{"compound": "In6Al2N4As3P", "space_group": "Cm", "method": "PBEsol", "volume [Å³/atom]": 22}
{"compound": "ZrNb3Ta2Au4", "space_group": "Amm2", "method": "PBEsol", "volume [Å³/atom]": 18}
{"compound": "Al2 Ir2 Ni1 Zn1 Zr3", "space_group": "Amm2, #38", "method": "PBEsol", "volume [Å³/atom]": 16}
{"compound": "PdSn4", "space_group": "P4/nbm", "method": "PBEsol", "volume [Å³/atom]": 24, "expt.": "PdSn4 (Aea2): volume 23.55 Å³/atom (diffraction)"}